Formula  Symmetry  Case  Method  Result  observed
wolframite-type FeWO₄  -  structure from r2SCAN with a Hubbard U correction  CAM-B3LYP  theoretical E_g (direct) 5.59 eV  -
AlB2-type MgB2  P6/mmm  -  DFT (r2SCAN)  compression modulus 153 GPa  bulk modulus = 142.5 GPa (ceramic, resonant ultrasound spectroscopy)